Simulation summary

| compound | space group | theory | volume per atom [Å^3/atom] | experiment |
|---|---|---|---|---|
| CaSO<sub>4</sub> | I-4 | r2SCAN | 24.5 | CaSO4 (Cmcm): volume 12.72 Å³/atom (diffraction) |
| RbBaBiF<sub>6</sub> | P3 | r2SCAN | 17.2 | - |
| LaAgPb | P6<sub>3</sub>mc | PBEsol | 26.5 | - |
| CeZrSi<sub>2</sub> | P2<sub>1</sub>/m | r2SCAN | 20.5 | - |